crystal, space group, system, measured, theory, remark, result
H4CuO2Br2, C2/m, -, -, PBEsol+DMFT, not the ground state, max. long-lived d moment (PM state) 0.899 Bohr magnetons; largest instantaneous d-shell magnetic moment 0.956 Bohr magnetons
CaCdCu4O6, Pmm2, +1.5% biaxial strain in the (100) plane, -, HSE06, -, volume 12.4 Å3/atom
HgSb2Se2Cl2, C2/m, +1.6% biaxial strain in the (001) plane, -, PBEsol, -, E(ε) − E(0) 1.906 meV per atom; mean biaxial stress (tension positive) 0.677 GPa
Zn4SSe2Te, I-42m, -, -, HISS, -, calculated min. direct gap 2.830 eV
double perovskite Sr2AlTaO6, Fm-3m, +3% biaxial strain in the (110) plane, -, rSCAN, -, calculated min. direct gap 3.863 eV
La2Zn2AsSbO2, P4mm, +0.8% (001) biaxial strain, -, r²SCANh, -, calculated min. direct gap 1.004 eV
Ti2Rh, Fd-3m, -, -, HSE06, without LO-TO splitting, top zone-centre optical mode 469 1/cm
chalcopyrite CdSnAs2, I-42d, uniaxial strain ∥ [110]: +1%, -, PBEsol, -, softest optical mode frequency at q = 0 (negative if unstable) 40.46 1/cm
BaCd2Sb, P4mm, on the lattice of BaIn2Sb, -, AM05, -, "DOS near EF (about ±0.2 eV) 0.528 states/eV per atom; average vF 4.299 10⁵ m/s; polarization-averaged intraband plasma energy 3.115 eV; ωp (basal plane) 3.270 eV; ħω_p,c 2.781 eV; product of resistivity and electron mean free path, averaged over directions 27.60 10⁻¹⁶ Ω m²"
ZrIrZnIn, F-43m, -1% uniaxial strain along [110], -, PBEsol, without LO-TO splitting, top zone-centre optical mode 195 1/cm
ordered LaSe0.75S0.25, Pm-3m, in the Y4Se3S lattice, -, HSE06, -, calculated bandgap energy 0.00 eV
Zr6Si2P, P-62m, -, -, HSE06, -, volume 19.2 Å3/atom
GaSnSe, C2/m, -, -, r²SCAN+D3(BJ), -, DOS near EF (about ±0.4 eV) 0.248 states/eV per atom
Cs2Ag2HfSeS3, P1, -, -, PBEsol, -, conduction-band effective mass 0.33 mₑ
HfNb2Mo3N6, P312, -, -, WC, -, DOS near EF (about ±0.4 eV) 0.367 states/eV per atom
NbPt2Ge3, Pm, -, -, HSE03, -, DOS near EF (about ±0.2 eV) 0.317 states/eV per atom
ordered Ir3Si0.5Ge0.5, I-42m, uniaxial strain ∥ [001]: +1.5%, -, r²SCAN+SOC, -, DOS near EF (about ±0.2 eV) 0.539 states/eV per atom; E(ε) − E(0) 3.511 meV per atom; applied uniaxial stress (σ > 0 for tension) 5.301 GPa
SrCaZn2Cl8, I-4, -, -, PBEsol, -, polycrystalline shear wave velocity 2.171 km s⁻¹; Debye characteristic temperature from elastic data 252.7 K
NbFePtPd, I-4m2, -, -, PBEsol, -, DOS near EF (about ±0.2 eV) 1.063 states/eV per atom; average vF 2.540 10⁵ m/s; spin polarisation near the Fermi level -66.04 %; shear modulus (VRH average) 94.98 GPa; E_VRH 250.5 GPa; C11 311.1 GPa
ZnAlAsSe, R3m, -, -, BEEF-vdW, -, Debye characteristic temperature from elastic data 320.0 K
CdIn2GeO6, R3, -, -, r2SCAN, -, volume 12.0 Å3/atom
Sc6As3Te2Se, C2/m, -, -, PBEsol, -, volume 21.3 Å3/atom
ZrGeO4, I41/amd, -0.5% (001) biaxial strain, -, r2SCAN, -, softest optical mode frequency at q = 0 (negative if unstable) 102.5 1/cm; isotropic average of the lattice thermal conductivity tensor at 300 K 14.04 W m-1 K-1; lattice thermal conductivity perpendicular to the c axis at 300 K 13.39 W m-1 K-1; c-axis phonon thermal conductivity κph at T = 300 K 15.34 W m-1 K-1; mean κ_lat of the monoisotopic crystal at T = 300 K 14.27 W m-1 K-1
Au2AgPd2Sn, P-4m2, -, -, PBEsol, -, formation energy per atom 0.02 eV per atom
TaRhNi2, P4/mmm, -, -, N12-SX, -, calculated bandgap energy 0.00 eV
NO2, P-1, at a pressure of 8 GPa, "NO2 (P21/c) at ambient pressure: volume 13.54 Å³/atom (228 K, diffraction)", rVV10, -, volume 10.0 Å3/atom
Sc5Rh, C2/m, -, -, PBEsol, -, formation energy per atom -0.31 eV per atom
CsK2Cu3As2, R-3m, at a pressure of 2 GPa, -, HSE06, -, calculated bandgap energy 1.85 eV
MgHg4STe4, I-4m2, at 1.5 GPa, -, HSE06, -, calculated bandgap energy 0.58 eV
CsRbNa2Zr2O6, Amm2, -, -, HSE06, -, K0 55 GPa
K3Sc2AlSb3H3, R3, -, -, r2SCAN, -, formation energy per atom -0.55 eV per atom
YCu4Zn2, I4/mmm, -, -, r2SCAN, -, softest optical mode frequency at q = 0 (negative if unstable) 101.8 1/cm